First-principles data

We ran GGA-PBEsol on YScAlN3 (P3m1) (-3% biaxial strain in the (0001) plane, other dimensions held) (remark: doubtful: the gap is so narrow that the bands may be crossed or inverted) and found that its theoretical band gap is 0.09 eV. We ran r²SCAN on Ru (Fm-3m) and found that its mean distance from Ru to its 12 nearest neighbours is 2.680 Å. When zincblende indium phosphide (F-43m, no. 216) is calculated with Vashishta (force field) (remark: without LO-TO splitting), the top optical phonon is 320 cm⁻¹. In the lab, InP (F-43m) shows a highest zone-centre phonon of 304 cm⁻¹ (at room temperature, by Raman scattering, on a single crystal). When RuO2 (P42/mnm) is calculated with r²SCAN, the resistivity at 300 K is 32.7 μΩ cm. When it is measured, the resistivity is 35 μΩ cm (rutile, single crystal, 295 K). When Al2GaP2As (I-4m2, no. 119) is calculated with GGA-PBEsol, the transverse speed of sound in a polycrystal is 3.644 km/s and the elastic Debye temperature is 436.4 K. We ran GGA-PBEsol on ordered Sc0.75Ga0.25N (I4/mmm, no. 139) and found that its volume is 10.8 Å³ per atom. We ran PET-OMAD-S (machine-learned potential) on ordered Mg0.5Cd0.5Se (R3m, no. 160) and found that its shear modulus (Hill average) is 13.20 GPa, its Young's modulus (Hill average) is 36.36 GPa, its elastic constant C11 is 71.17 GPa, its elastic constant C12 is 40.90 GPa, its elastic constant C13 is 36.23 GPa and its elastic constant C33 is 74.31 GPa. We ran HSE on delafossite CuRhO2 (R-3m) (+1.6% biaxial strain in the (0001) plane, other dimensions held) and found that its theoretical band gap is 2.21 eV. When unstrained CuRhO2 (3-layer polytype, R-3m) is measured, the band gap is 1.9 eV (powder, absorption edge in diffuse reflectance).